Within r²SCAN, ordered W0.75Mo0.25 (Cmmm) (remark: doubtful) is found to have a near-Fermi-level density of states (DOS, window half-width ≈ 0.4 eV) of 0.463 states/eV per atom. ordered Sn0.5Ge0.5O2(100) surface (P-421m) (thickness t = 7.0 Å) was studied in PBE0@PBE, where its calculated band gap equals 3.91 eV. Within PBEsol, NaAuCu2Hg2I8 (F222) is found to have a CBM effective mass of 0.17 m0. lanthanum polyphosphate (LaP3O9) (C2221) was studied in r²SCAN, where its cell parameter a equals 8.666 Å, its lattice parameter b equals 11.30 Å and its c lattice constant equals 7.403 Å. Experimentally, LaP3O9 (C2221) has a = 8.648, b = 11.303, c = 7.397 Å (diffraction, on the paper's own axes). Bi2Sb2SeSTe4 (Cm) was studied in r²SCAN, where its calculated band gap equals 0.64 eV. Within PBEsol, Al2Cu (P-3m1) (under +2% of biaxial strain in the (0001) plane ({111} on the underlying cubic axes)) (remark: doubtful) is found to have a near-Fermi-level density of states (DOS, window half-width ≈ 0.4 eV) of 0.300 states/eV per atom. Ta2CAl(11-20) surface (R-3m) (thickness t = 4.6 Å) was studied in PBE, where its near-Fermi-level density of states (DOS, window half-width ≈ 0.2 eV) equals 0.613 states/eV per atom. Within PET-OMat-S (machine-learned potential), PdNiGeSi (Pmn21) is found to have a V/N of 14.4 Å³/atom. Within optB88-vdW, Ga2AlAs2Sb(11-20) surface (P3m1) (thickness t = 6.3 Å) is found to have an electron affinity χ of 4.65 eV. An antimony-for-selenium substitution (next to 3 W) in WSnSe4 (P-6m2) (6.25% Sb doping) was studied in rev-vdW-DF2, where its cell parameter a equals 3.553 Å, its c lattice constant equals 12.57 Å, its mean dopant–neighbour distance over the 3 closest atoms equals 2.804 Å and its atomic volume change ΔΩ/Ω_0 equals -1.083 %. ordered HgS0.8Te0.2 (I-4m2) was studied in PBEsol+D3(BJ), where its formation energy from the elements equals -0.20 eV/atom. rock-salt NaF (Fm-3m) was studied in r²SCAN, where its CBM effective mass equals 0.57 m0. Within PBEsol, a two-dimensional (2D) nanosheet of tungsten(IV) sulfide (WS2) is found to have an ionization energy of 5.80 eV. Within AM05, InAlPAs (Pm) is found to have a calculated widest DOS gap near the Fermi level E_F of 0.936 eV and a calculated energy gap between occupied and unoccupied states of 0.936 eV. Within r²SCAN, Ta2TiC3(001) surface (Immm) (thickness t = 14.0 Å) is found to have a work function φ of 4.00 eV. Within PBE, Co2Cu (I4/mmm) is found to have a V/N of 11.3 Å³/atom.